Formula & Space group & Case & Method & Result & observed \\
\hline
GeSiN$_2$O & P2$_1$, No. 4 & biaxially strained by +1.5% in the (100) plane & mBJ & calculated band-gap energy 5.03 eV & - \\
intermetallic MoOs$_2$Al & Fm$\bar{3}$m, No. 225 & using the MoFe$_2$Al cell parameters & MACE-MPA-0 (machine-learned potential) & lowest optical-branch frequency at the BZ center (negative for an imaginary mode) 222.5 cm^-1 & - \\
zinc oxide (ZnO) & F$\bar{4}$3m, No. 216 & - & GW (G0W0@PBE) & calculated smallest valence-to-conduction band gap at the same k-point 1.572 eV & band gap 3.27 eV (zinc blende) \\
manganese zinc titanium oxide (MnZnTiO$_4$) & Imma, No. 74 & uniaxial strain ∥ [001]: +1.5% & SevenNet-0 (machine-learned potential) & cell volume per atom 11.6 Å³ per atom & - \\
VHI & P6$_3$/mmc, No. 194 & at 8 GPa & PBE & cell volume per atom 20.3 Å³ per atom & - \\
fluorite-type PtSn$_2$ & - & biaxially strained by -0.8% in the (001) plane & PBE+SOC & calculated band-gap energy 0.00 eV & - \\
ruthenium vanadium niobium oxide (RuV$_2$NbO$_8$) & Cm, No. 8 & uniaxial strain ∥ [001]: +0.75% & PET-OMat-S (machine-learned potential) & elastic strain energy 0.432 meV per atom; uniaxial stress (tension positive) 1.385 GPa & - \\
LiFePO4 & I-4 & - & PBE & largest local magnetic moment (spin contribution) 3.500 μB; energy relative to the Pnma phase 31.58 meV per atom & LiFePO4 (olivine, Pnma): ordered moment 3.93 μB (single crystal, for Fe, 10 K, single-crystal neutron diffraction) \\
cubic HgTe & F$\bar{4}$3m, No. 216 & - & PET-OMat-S (machine-learned potential) & cell volume per atom 37.1 Å³ per atom & volume 34.01 Å³/atom (diffraction) \\
GeSi7 & Pm & +2.4% uniaxial strain along [001], other dimensions held & PET-MAD-S 1.6 (machine-learned potential) & lowest optical-branch frequency at the BZ center (negative for an imaginary mode) 98.66 cm^-1 & - \\
NiSi$_3$P$_4$ & I$\bar{4}$2m, No. 121 & at 2 GPa & MACE-MPA-0 (machine-learned potential) & cell volume per atom 17.0 Å³ per atom & NiSi3P4 (I-42m) at ambient pressure: volume 17.22 Å³/atom (diffraction) \\
intermetallic Ta$_6$Mo & C2/m, No. 12 & uniaxial strain ∥ [010]: +3% & EAM (force field) & elastic strain energy 7.216 meV per atom; uniaxial stress (tension positive) 4.421 GPa & - \\
tetragonal AgI & P4/nmm & - & r2SCAN0 & calculated smallest valence-to-conduction band gap at the same k-point 3.197 eV & AgI (wurtzite, P63mc): band gap 2.8 eV (300 K) \\
potassium cobalt aluminum fluoride (KCoAlF$_6$) & Imma, No. 74 & - & r2SCAN & net magnetization 0.00 Bohr magnetons per atom & - \\
molybdenum nitride (Mo$_2$N) & R$\bar{3}$m, No. 166 & uniaxial strain ∥ [0001]: +0.75% & PBEsol & cell volume per atom 11.7 Å³ per atom & unstrained Mo2N (I41/amd): volume 11.76 Å³/atom (diffraction) \\
Cu2PbO2 & C2/c & - & PBE & enthalpy of formation -0.69 eV per atom & - \\